Calculated properties

compound & method & remark & highest-frequency Γ mode without LO–TO splitting [cm-1] & measured \\
\hline
NaCl-type LiI & LAK & without LO-TO splitting & 72 & LiI (Fm-3m): highest zone-centre phonon = 144 cm⁻¹ (film, far-infrared transmission) \\